Simulation summary

[optB88-vdW] In2Al2PSb3 (space group R3m), Ge substituting for P, 1 in 4: average DOS within approximately ±0.4 eV of the Fermi level = 0.153 states/eV per atom
[PBE] In4PAs3 (space group R3m), neutral missing In atom (v_In) (site 4 of 4), 32-atom cell (remark: doubtful): total spin moment ms of the cell = 0.278 Bohr magnetons, largest local spin magnetic moment μ_spin = 0.047 Bohr magnetons
[RPBE] hcp Rh (space group P63/mmc), neutral H interstitial, 36-atom cell, from the pure elements (remark: doubtful: it includes the strain energy of another functional's geometry): defect formation energy = 0.39 eV
[RPBE] 6R-CaSi2 (space group R-3m), (11-20) surface, 3.9 Å film: work function Φ = 3.21 eV
[PBE] YTeF (space group R-3m), neutral missing Y atom (v_Y) (next to 6 Te), 24-atom cell, from the pure elements (remark: doubtful: it includes the strain energy of another functional's geometry): defect formation energy = 4.96 eV
[PBEsol] spinel nickel germanate: a-axis length = 8.200 Å [experimental value: a = 8.221 Å (spinel)]
[PET-OMAD-S+D3(BJ) (machine-learned potential)] CdHgZnTe3 (space group Imm2), (100)-oriented surface, 9.0 Å film: surface energy σ = 0.46 J/m²
[PBEsol] InAlSbAs (space group P3m1), Zn substituting for In (next to 3 As and 1 Sb), 1 in 9: theoretical gap between the highest occupied and lowest unoccupied levels = 0.000 eV
[SevenNet-0 (machine-learned potential)] ZrTiNbN3 (space group Imm2): formation energy = -1.48 eV per atom
[PBEsol] AuCd (space group P-6m2), (11-20)-oriented surface, 10.6 Å film: theoretical band gap Eg = 0.00 eV
[PBEsol] AlSb, (110) film, about 9 Å thick, with As for the outermost Sb: conduction band minimum below the vacuum level = 4.26 eV
[PBEsol] TaNb4N5 (space group P-6m2), neutral missing N atom (v_N) (site 3 of 3), 40-atom cell: average outward displacement of the defect's nearest neighbors = 0.013 Å, largest displacement magnitude among host-lattice atoms = 0.021 Å
[PBE] SrRuO3 (SRO) (space group Cmcm), neutral interstitial H atom (H_i), 30-atom cell, from the pure elements: defect formation energy = -0.18 eV
[PBE] BiSbI2Br4, nanosheet (remark: doubtful: the cell and its end members may not have kept one structure): enthalpy of mixing from the two-dimensional end members BiSbI6 and BiSbBr6 of the same structure type = 1.204 meV/atom
[PBE] WSSe, neutral Se-on-S antisite in a sheet, 36-atom cell: vertical height h between the lowest and highest atoms = 3.451 Å, average outward displacement of the defect's nearest neighbors = 0.008 Å, largest displacement magnitude among host-lattice atoms = 0.049 Å
[LAK] NbP (niobium phosphide) (space group I41md), (110)-oriented surface, 5.9 Å film (remark: doubtful: so small a gap may close between the k-points): theoretical band gap Eg = 0.05 eV [experimental value: bulk NbP (I41md): band gap 0 eV (a metal, no gap)]